Simulation summary

Q: What does DFT-r2SCAN give for Ba₈ZrTi₇O₂₄ (#107)?
A: The atomic volume is 13.2 A^3/atom.

Q: What does r2SCAN+U give for CaFeSnSb₂(PO₄)₆ (#146)?
A: The atomic volume is 12.9 A^3/atom.

Task: estimate the DFT-r2SCAN result for BaAc₂ThGeS₃ (#123).
Answer: atomic volume 29.4 A^3/atom

Task: estimate the r2SCAN+rVV10 result for GaSiS (R-3m).
Answer: atomic volume 21.3 A^3/atom

In experiments on ZnO (P63mc), the volume is 11.80 Å³/atom (diffraction).
Task: estimate the DFT-HSE06 result for zinc oxide (ZnO) (#148).
Answer: atomic volume 13.6 A^3/atom

Task: estimate the DFT-r2SCAN result for TlNbO3 (P4mm).
Answer: atomic volume 16.1 A^3/atom

Q: What does DFT-r2SCAN give for MgZrHgB₃ (#164)?
A: The atomic volume is 12.8 A^3/atom.

In the lab, NaCuTe (P4/nmm) shows a volume of 22.73 Å³/atom (diffraction).
Task: estimate the DFT-r2SCAN result for NaCuTe (#194).
Answer: atomic volume 23.9 A^3/atom